With r2SCAN, we obtain for Mn2Pd5Au5 [C2/m] a formation energy of -0.29 eV/atom.
With r2SCAN, we obtain for hexagonal ZrFe₃Ge₂ [#191] a formation energy of -0.27 eV/atom.
With HSE06, we obtain for hexagonal Al₃BC₃ [#194] a formation energy of -0.15 eV/atom.
Calculations on tetragonal Hf₃TaC₄ [#123] with r2SCAN yield a formation energy of -1.01 eV/atom.
Calculations on hexagonal LiBC [#194] with HSE06+D3 yield a formation energy of -0.49 eV/atom.
With r2SCAN+rVV10, we obtain for cubic CdSc₂Se₄ [#227] a formation energy of -1.62 eV/atom.
With r2SCAN, we obtain for Gd2SiI2 [P-3m1] a formation energy of -1.30 eV/atom.
Calculations on pyrochlore-type Sc₂Si₂O₇ with r2SCAN+rVV10 yield a formation energy of -3.45 eV/atom.
Calculations on orthorhombic In₁₂RuV₃O₂₈ [#44] with r2SCAN yield a formation energy of -1.90 eV/atom.
With r2SCAN+rVV10, we obtain for triclinic Pd(AsF₆)₂ [#2] a formation energy of -2.14 eV/atom.
With r2SCAN+rVV10, we obtain for orthorhombic LaNi₃B [#74] a formation energy of -0.43 eV/atom.
Calculations on monoclinic Cu₂GeSeS₂ [#9] with r2SCAN+rVV10 yield a formation energy of -0.38 eV/atom.
With r2SCAN, we obtain for YbAlO3 [Pnma] a formation energy of -3.40 eV/atom.
Calculations on orthorhombic NaTaO3 [Pnma] with r2SCAN yield a formation energy of -2.91 eV/atom. When it is measured, the formation enthalpy is -1378 kJ/mol (orthorhombic perovskite, powder, 298 K, oxide melt solution calorimetry with thermochemical cycle).
With r2SCAN+rVV10, we obtain for tetragonal DyAgTe₂ [#113] a formation energy of -1.08 eV/atom.
Calculations on AgIn15Se16S8 [P1] with r2SCAN+rVV10 yield a formation energy of -0.54 eV/atom.
Calculations on tetragonal Ti₂₄Al₈C₃₁ [#123] (no spin) with r2SCAN yield a formation energy of -0.58 eV/atom.
With r2SCAN, we obtain for Sc3AlC4 [Immm] a formation energy of -0.57 eV/atom.
With r2SCAN+U+rVV10, we obtain for orthorhombic CoMoSeO₆ [#18] a formation energy of -1.40 eV/atom.
Calculations on rhombohedral Sb₄S₃ [#166] with r2SCAN+rVV10 yield a formation energy of -0.15 eV/atom.
Calculations on hexagonal ScAlB₄ [#191] with r2SCAN+rVV10 yield a formation energy of -0.49 eV/atom.
Calculations on orthorhombic Hf₂ZnN [#63] with r2SCAN yield a formation energy of -1.12 eV/atom.
Calculations on cubic ScCo₂Ge [#225] with r2SCAN yield a formation energy of -0.41 eV/atom.
Calculations on monoclinic Na₃B₅O₈S [#14] with r2SCAN yield a formation energy of -2.35 eV/atom.